Computed values

Li2TiN2 (No. 164) | DFT-LDA | atomic volume 8.5 Å³/atom
NbCu2 (I4/mmm) | GGA-PBEsol | atomic volume 13.4 Å³/atom
Mg2CdBN3 (No. 194) | r2SCAN meta-GGA | atomic volume 13.7 Å³/atom
CuAlSTe (No. 9), biaxially strained by +1% in the (001) plane | GGA-PBEsol | atomic volume 22.2 Å³/atom
Ba2Zn4AlGaGe2 (No. 38) | r²SCAN+rVV10 | atomic volume 21.5 Å³/atom
CdHg2ZnTe3S (No. 8) | Stillinger-Weber (force field) | atomic volume 30.0 Å³/atom
Pb2AlTaO6 (No. 225), under 1.5 GPa | SevenNet-0 (machine-learned potential) | atomic volume 12.3 Å³/atom
Be4SeS3 (No. 38) | TM | atomic volume 15.5 Å³/atom
In5Al2GaN8 (Cm) | r²SCAN+rVV10 | atomic volume 13.5 Å³/atom
Mg2Sn3S5 (No. 166) | rev-vdW-DF2 | atomic volume 22.7 Å³/atom
CoPt2Cu3 (Cmcm) | r2SCAN meta-GGA (remark: doubtful) | atomic volume 13.0 Å³/atom
Co3Al2Ga (No. 164) | GGA-PBEsol | atomic volume 11.3 Å³/atom
CoSi2 (No. 140) | HSE06 hybrid DFT | atomic volume 11.7 Å³/atom; vs expt.: CoSi2 (Fm-3m): volume = 12.87 Å³/atom (diffraction)
Cd2ZnSeS2 (No. 36) | GGA-PBEsol | atomic volume 23.8 Å³/atom
Ti2PtAuIn2 (P-6m2) | HSE06 hybrid DFT | atomic volume 17.9 Å³/atom
In5Al3P4Sb4 (No. 160) | GGA-PBEsol | atomic volume 27.8 Å³/atom
HgZn3S4 (P-43m) | MACE-MPA-0+D3(BJ) (machine-learned potential) | atomic volume 21.0 Å³/atom
CuAl7 (No. 123) | GGA-PBEsol | atomic volume 15.4 Å³/atom
ZrIn2Ga (I4/mmm), at 1 GPa | r²SCAN-L | atomic volume 20.6 Å³/atom
Rb2TlInO4 (No. 10), biaxially strained by -2% in the (010) plane | TM | atomic volume 15.8 Å³/atom
YZrSb (P4/nmm) | PET-MAD-S 1.6 (machine-learned potential) | atomic volume 25.6 Å³/atom
MgCdS2 (No. 123) | r2SCAN meta-GGA | atomic volume 19.1 Å³/atom
Hf5BN4 (No. 87), under 6 GPa | OFR2 | atomic volume 11.6 Å³/atom
CdHg2MgTe4 (No. 82) | r²SCAN+D3(BJ)-ATM | atomic volume 34.5 Å³/atom
Ge (No. 63) | GFN1-xTB (tight binding) | atomic volume 26.0 Å³/atom; vs expt.: Ge (Fd-3m): volume = 22.64 Å³/atom (298 K, diffraction)
Ti4IrZn (No. 123) | GGA-PBEsol | atomic volume 15.3 Å³/atom
GaAl3AsSb3 (No. 38), under 1 GPa | PBE0 | atomic volume 27.2 Å³/atom
Ti2Co3Al (No. 166) | AM05 | atomic volume 12.4 Å³/atom
ferroelectric LiNbO3, biaxially strained by -1% in the (0001) plane | BLYP | atomic volume 11.2 Å³/atom; vs expt.: unstrained LiNbO3 (R3c): volume = 10.62 Å³/atom (diffraction)
Cd2HgZnSTe3 (Amm2) | r²SCANh+SOC | atomic volume 30.7 Å³/atom
In2AsP (No. 8) | GFN1-xTB (tight binding) | atomic volume 27.2 Å³/atom
CsPN2 (No. 227) | MACE-MPA-0 (machine-learned potential) | atomic volume 14.4 Å³/atom